Simulation summary

- RhBi₂ (I4/mcm, tetragonal): DFT-PBE ΔHf -0.09 eV atom⁻¹
- BiTeI (P3m1): r2SCAN+D4 ΔHf -0.42 eV atom⁻¹; vs experiment: formation enthalpy = -82.58 kJ/mol (298 K, EMF data of Aliev and Babanly 2008)
- ScSnH (P-6m2): DFT-r2SCAN ΔHf -0.62 eV atom⁻¹
- Sc₂B₃H (Cmcm, orthorhombic): DFT-r2SCAN ΔHf -0.78 eV atom⁻¹
- Li2MgIn (Fm-3m): DFT-r2SCAN ΔHf -0.27 eV atom⁻¹
- Zr₂CCl₂ (P3̄m1, trigonal): r2SCAN+rVV10 ΔHf -1.79 eV atom⁻¹
- TaPdPt2 (Pmmn): r2SCAN+rVV10 ΔHf -0.73 eV atom⁻¹
- CsInO₂ (I4̄2d, tetragonal): DFT-r2SCAN ΔHf -1.68 eV atom⁻¹
- K₃NaO (P6₃/mmc, hexagonal): r2SCAN+rVV10 ΔHf -0.68 eV atom⁻¹
- ZnTi(BO₃)₂ (R3̄, rhombohedral): DFT-r2SCAN ΔHf -2.61 eV atom⁻¹
- TlOH (P-3m1): vdW-DF-cx ΔHf -0.76 eV atom⁻¹; vs experiment: TlOH (phase not stated): formation enthalpy = -57.44 kcal/mol, or -0.8303 eV/atom (298 K)
- YThTe₄I (Amm2, orthorhombic): r2SCAN+rVV10 ΔHf -1.28 eV atom⁻¹
- K₂YScO₄ (P2/c, monoclinic): DFT-r2SCAN ΔHf -3.00 eV atom⁻¹
- BiSeBr (bismuth selenide bromide) (Pnma, orthorhombic): r2SCAN+rVV10 ΔHf -0.61 eV atom⁻¹
- BaIr₂P₂ (I4/mmm, tetragonal): DFT-r2SCAN ΔHf -0.98 eV atom⁻¹
- Dy₃CuSiSe₇ (P6₃, hexagonal): r2SCAN+rVV10 ΔHf -1.56 eV atom⁻¹
- Bi₂HgSnF₅ (P1̄, triclinic), spin polarization neglected: DFT-r2SCAN ΔHf -1.87 eV atom⁻¹
- Ac₂Pd₅Ag (I4/mmm, tetragonal): DFT-r2SCAN ΔHf -0.65 eV atom⁻¹
- Th₃TlC (Pm3̄m, cubic): DFT-r2SCAN ΔHf -0.31 eV atom⁻¹
- PdGaAl (Pnma, orthorhombic): DFT-PBEsol ΔHf -0.54 eV atom⁻¹
- CaRhBeSi₂ (P4/nmm, tetragonal): DFT-PBE ΔHf -0.56 eV atom⁻¹
- SeCl2 (P41212): r2SCAN+D4 ΔHf -0.31 eV atom⁻¹
- PbMoO₄ (lead molybdenum oxide) (P4/nbm, tetragonal): r2SCAN+rVV10 ΔHf -1.96 eV atom⁻¹; vs experiment: PbMoO4 (wulfenite, I41/a): formation enthalpy = -1051.9 kJ/mol (298.15 K)
- Be₂TiN₂ (P3̄m1, trigonal): DFT-r2SCAN ΔHf -1.21 eV atom⁻¹